| crystal | space group | case | experiment | method | E<sub>vac</sub> − E<sub>VBM</sub> [eV] |
|---|---|---|---|---|---|
| HfS2 | - | sheet | - | DFT (PBEsol) | 6.90 |
| ZnCdSe<sub>2</sub> | P3m1, trigonal | (11-20) surface plane, 10.3 Å thick layer | - | r2SCAN+D3(BJ)-ATM | 5.99 |
| AlGaScN<sub>3</sub> | Imm2, orthorhombic | (010) surface plane, 6.6 Å thick layer | - | DFT (PBE) | 4.49 |
| Zn<sub>4</sub>MgS<sub>5</sub> | Imm2, orthorhombic | (100) surface plane, 3.8 Å thick layer | - | DFT (PBEsol) | 6.21 |
| LuF<sub>3</sub> | P-3m1, trigonal | (11-20) surface plane, 7.7 Å thick layer | - | DFT (PBE) | 8.32 |
| MoSSe | P-3m1 | sheet, 2 layers | - | PBE0@PBE | 5.13 |
| Al<sub>4</sub>P<sub>3</sub>As | R3m, rhombohedral | (11-20) surface plane, 9.8 Å thick layer | - | PBE+D3 | 5.54 |
| Sn₂AsBr | Pmn2₁ | atomically thin sheet, 2-layer stack | - | SCAN | 5.26 |
| orthorhombic V<sub>2</sub>O<sub>5</sub> | Pmmn, orthorhombic | isolated sheet, 2-layer-thick film | - | HSEsol | 9.92 |
| zinc-blende GaSb | F-43m, cubic | (110) surface plane, 13.2 Å thick layer | ionisation energy = 4.91 eV ((110) face) | DFT (r2SCAN) | 4.70 |
| SiO<sub>2</sub> | I-4, tetragonal | (110) surface plane, 18.8 Å thick layer | SiO2 (amorphous): ionisation energy = 9.4 eV | DFT (PBE) | 8.10 |
| AlIn<sub>2</sub>P<sub>3</sub> | Cc, monoclinic | (010) surface plane, 12.2 Å thick layer | - | DFT (LDA) | 5.49 |